vdW-DF-C09 gives MnCoAlSi in No. 216 (remark: without LO-TO splitting) an ω$_{max}$(Γ) of 381 1/cm. PET-MAD-S 1.6 (machine-learned potential) gives HfSi$_{5}$C$_{6}$ in No. 156 (remark: without LO-TO splitting) an ω$_{max}$(Γ) of 916 1/cm. GFN1-xTB (tight binding) gives a sheet of niobium diselenide (under an in-plane biaxial strain of -2.4%) (remark: without LO-TO splitting) an ω$_{max}$(Γ) of 284 1/cm. r2SCAN meta-GGA predicts that tin dioxide in No. 152 (remark: without LO-TO splitting) has an ω$_{max}$(Γ) of 789 1/cm. Experiment gives SnO2 (rutile, P42/mnm) a highest zone-centre phonon of 777 cm⁻¹ (single crystal, B2g mode). r2SCAN meta-GGA predicts that NaCuSe in No. 129 (+2% uniaxial strain parallel to [110]) (remark: without LO-TO splitting) has an ω$_{max}$(Γ) of 195 1/cm. MEAM (force field) predicts that L10 iron platinum ((001)-plane biaxial strain: +1%, cell clamped out of plane) (remark: without LO-TO splitting) has an ω$_{max}$(Γ) of 213 1/cm. DFT (PBEsol) gives In$_{5}$GaBi$_{6}$ in No. 115 (remark: without LO-TO splitting) an ω$_{max}$(Γ) of 127 1/cm. optB88-vdW gives LiCuIBr in No. 156 (remark: without LO-TO splitting) an ω$_{max}$(Γ) of 292 1/cm. r2SCAN meta-GGA gives a sheet of gallium selenide (remark: without LO-TO splitting) an ω$_{max}$(Γ) of 308 1/cm. PBE+D3(BJ) predicts that trigonal tellurium (-1.6% biaxial strain parallel to (0001)) (remark: without LO-TO splitting) has an ω$_{max}$(Γ) of 126 1/cm. In experiments on unstrained Te (P3221), the highest zone-centre phonon is 141 cm⁻¹ (Raman at room temperature). MACE-MPA-0 (machine-learned potential) predicts that Ni$_{2}$PAs in No. 12 (remark: without LO-TO splitting) has an ω$_{max}$(Γ) of 324 1/cm. DFT (PBE) predicts that rutile magnesium fluoride in No. 136 (-0.8% biaxial strain parallel to (001)) (remark: without LO-TO splitting) has an ω$_{max}$(Γ) of 503 1/cm. Experiment gives unstrained MgF2 (rutile, P42/mnm) a highest zone-centre phonon of 511.2 cm⁻¹ (single crystal, 300 K, Raman spectroscopy). DFT (PBEsol) predicts that α-MoB2 in P6/mmm (+1.5% shear strain between [0001] and [11-20]) (remark: doubtful: differences from other cells or methods may come from unequal k-meshes, smearings or other settings; without LO-TO splitting) has an ω$_{max}$(Γ) of 851 1/cm. PET-OMat-S (machine-learned potential) predicts that Rb$_{2}$VCS in No. 187 (remark: without LO-TO splitting) has an ω$_{max}$(Γ) of 473 1/cm. PET-OMAD-S+D3(BJ) (machine-learned potential) gives LaCuOS in P4/nmm (remark: doubtful: it relaxed to a cell whose proportions differ from the given one's by over 8%; without LO-TO splitting) an ω$_{max}$(Γ) of 408 1/cm. PBE+D3(BJ) gives Zr$_{2}$N$_{2}$ClBr in No. 25 (+1.6% biaxial strain parallel to (001)) (remark: without LO-TO splitting) an ω$_{max}$(Γ) of 608 1/cm. MACE-MPA-0 (machine-learned potential) gives ZnHfO$_{3}$ in No. 161 (remark: doubtful; without LO-TO splitting) an ω$_{max}$(Γ) of 723 1/cm. Stillinger-Weber (force field) predicts that a sheet of WMoTe$_{4}$ (under an in-plane biaxial strain of +0.8%) (remark: without LO-TO splitting) has an ω$_{max}$(Γ) of 315 1/cm. MACE-MPA-0 (machine-learned potential) gives lithium niobite in No. 194 (-0.5% biaxial strain parallel to (0001)) (remark: without LO-TO splitting) an ω$_{max}$(Γ) of 543 1/cm. PET-MAD-S 1.6 (machine-learned potential) gives GaBP2 in P3m1 (+2% uniaxial strain along [0001], other dimensions held) (remark: without LO-TO splitting) an ω$_{max}$(Γ) of 685 1/cm. revPBE+D3(BJ) gives AuIn in P4/mmm (+1% uniaxial strain along [001]) (remark: without LO-TO splitting) an ω$_{max}$(Γ) of 109 1/cm. MACE-MPA-0 (machine-learned potential) gives lanthanum scandate in No. 156 (remark: without LO-TO splitting) an ω$_{max}$(Γ) of 622 1/cm. PET-OMat-S (machine-learned potential) gives Ca$_{3}$SiTe in No. 187 (remark: without LO-TO splitting) an ω$_{max}$(Γ) of 317 1/cm. PBE+D3(BJ) predicts that AgTe in No. 216 (constrained to the AgSe lattice) (remark: without LO-TO splitting) has an ω$_{max}$(Γ) of 217 1/cm.